DFT results

CaPdSeO6 (P312)
functional: DFT (r2SCAN)
heat of formation: -1.30 eV/atom

Sc3AlO6 (Cmc21)
functional: mBEEF
remark: doubtful: it includes the strain energy of another functional's geometry
heat of formation: -3.66 eV/atom

SrAu8Ag3 (Cm, #8)
functional: AM05
remark: doubtful: it includes the strain energy of another functional's geometry
heat of formation: -0.15 eV/atom

ThNiSi (I41md)
functional: SevenNet-l3i5 (machine-learned potential)
heat of formation: -0.83 eV/atom

NbW3Mo2 (P4/mmm, #123)
functional: r²SCAN+SOC
remark: doubtful: it includes the strain energy of another functional's geometry
heat of formation: -0.06 eV/atom

Ag4Cu (P4/mmm)
functional: DFT (LDA)
remark: doubtful: it includes the strain energy of another functional's geometry
heat of formation: 0.06 eV/atom

K2NiF4-type K2ZnF4
functional: PET-MAD-S 1.6 (machine-learned potential)
heat of formation: -2.90 eV/atom

Y3Zn2Ag (P-3m1)
functional: SCAN
remark: doubtful: it includes the strain energy of another functional's geometry
heat of formation: -0.44 eV/atom

Y6RhZn5 (Cmmm, #65)
functional: hybrid DFT (HSE06)
remark: doubtful: it includes the strain energy of another functional's geometry
heat of formation: -0.51 eV/atom

In6GaBi2 (C2/m, #12)
functional: DFT (r2SCAN)
heat of formation: 0.07 eV/atom

Sc4TiAs5 (I4/m)
functional: DFT (PBEsol)
heat of formation: -1.31 eV/atom

TiS2 (P63mc, #186)
functional: r²SCAN+D3(BJ)
heat of formation: -1.58 eV/atom
expt.: TiS2 (P-3m1): formation enthalpy -407 kJ/mol (powder, thermochemical tables of Kubaschewski et al.)

Sc6Au5Ga (Cmmm)
functional: r²SCAN+SOC
remark: doubtful: it includes the strain energy of another functional's geometry
heat of formation: -0.88 eV/atom

Sn2SiGe2 (Cm, #8)
functional: PET-MAD-S 1.6 (machine-learned potential)
heat of formation: 0.09 eV/atom

CsLaTe2 (R-3m, #166)
functional: SevenNet-0 (machine-learned potential)
heat of formation: -1.54 eV/atom

V2AlFe5 (C222, #21)
functional: MACE-MPA-0 (machine-learned potential)
heat of formation: -0.11 eV/atom